Calculated properties

Crystal; Symmetry; System; Functional; Result; experimental value
Nb5Si3; I4/mcm; +3% biaxial strain in the (001) plane; CHGNet 0.3.0 (machine-learned potential); volume 16.6 Å³/atom; unstrained Nb5Si3 (I4/mcm): volume = 15.91 Å³/atom (diffraction)
marcasite-type FeSe₂; -; under biaxial strain of +2% in the (010) plane, other dimensions fixed; SevenNet-l3i5 (machine-learned potential); lowest optical phonon at the zone centre (negative if imaginary) 120.7 cm⁻¹; -
tetragonal AgHf₂; #139; external pressure of 3 GPa; GGA-PBE; "density of states within about 0.2 eV of the Fermi level 0.407 states/eV per atom; mean Fermi velocity 4.791 10⁵ m/s"; -
Al2SeS; R3m; -; DFT-LDA; mean electron effective mass 0.44 m_e; -
cubic NaK₂AsCl₆; #225; external pressure of 2 GPa; r²SCAN; "lattice constant a 10.06 Å; density 2.537 g/cm³; mean distance to the nearest neighbour 2.683 Å; shortest distance from As to its first shell of neighbours 2.448 Å; longest distance from As to its first shell of neighbours 2.448 Å; change in volume -6.680 %"; -
tetragonal Hf₂N; #136; +2.4% equibiaxial strain in (110); GGA-PBEsol; "density of states within about 0.2 eV of the Fermi level 0.435 states/eV per atom; energy relative to the unstrained cell 22.75 meV/atom; mean in-plane stress, positive in tension 9.797 GPa"; -
trigonal TiO₂; #152; [11-20] axis strained uniaxially by +0.5%; r²SCAN; volume 19.7 Å³/atom; unstrained TiO2 (P42/mnm): volume = 10.39 Å³/atom (300 K, diffraction)
rhombohedral Ti₂Si₃C₅; #160; -2.4% equibiaxial strain in (0001); r²SCAN; volume 11.0 Å³/atom; -